When ZrW2MoN4 in P2/m is calculated with PET-OMAD-S (machine-learned potential) (remark: without LO-TO splitting), the highest phonon wavenumber at q = 0 (without LO–TO splitting) is 607 cm⁻¹. We ran GGA-PBEsol on LaLi6Sc in R-3m and found that its crystal density is 2.084 g cm⁻³, its mean nearest-neighbor separation is 2.881 Å, its cell length a is 5.084 Å, its cell length c is 24.08 Å and its mean La-site bond distance (CN = 8) is 3.142 Å. When TiW3 in P2/m is calculated with r²SCAN+rVV10, the electronic density of states near the Fermi level (within about 0.2 eV) is 0.831 states/eV per atom and the mean Fermi speed is 4.229 10⁵ m/s. When TaMoGe2Si2 in Cm is calculated with PET-OMAD-S (machine-learned potential) (remark: without LO-TO splitting), the highest phonon wavenumber at q = 0 (without LO–TO splitting) is 351 cm⁻¹. We ran GGA-PBEsol on NiFe3O6 in R3 (remark: doubtful) and found that its electronic density of states near the Fermi level (within about 0.2 eV) is 0.713 states/eV per atom, its spin polarization near the Fermi level is -95.20 % and its max. atomic spin moment ms is 1.060 Bohr magnetons. We ran r2SCAN meta-GGA on ordered GeS0.5Se0.25Te0.25 in I-4m2 (under 8 GPa) and found that its volume is 20.0 Å3/atom. When a sheet of MoSeTe is calculated with PET-OMat-S (machine-learned potential), the formation enthalpy is -0.27 eV/atom. We ran r2SCAN meta-GGA on MnTe in P63/mmc (+3% biaxial strain in (11-20), no Poisson relaxation) and found that its max. atomic spin moment ms is 4.091 Bohr magnetons. Experimentally, MnTe (P63/mmc) has an ordered moment of 4.62 μB (for Mn, at 2 K, by neutron diffraction, on a single crystal). When Ni2AuSn in Fm-3m is calculated with rSCAN, the electronic density of states near the Fermi level (within about 0.2 eV) is 0.497 states/eV per atom and the mean Fermi speed is 7.099 10⁵ m/s. We ran LDA (VWN) on Co3Pt2Ni3 in P-4m2 (under biaxial strain of +1.6% in the (001) plane) and found that its electronic density of states near the Fermi level (within about 0.2 eV) is 1.267 states/eV per atom, its spin polarization near the Fermi level is -58.33 % and its max. atomic spin moment ms is 1.716 Bohr magnetons. We ran PBE0 on AgCuHgI4 in P222 (under biaxial strain of +0.8% in the (100) plane) and found that its calculated bandgap is 1.73 eV. When CrVO3 in R32 (+2% biaxial strain in the (0001) plane) is calculated with PBE+U (remark: doubtful: the run may have ended in a false, metastable or unconverged electronic or spin state), the max. atomic spin moment ms is 2.831 Bohr magnetons.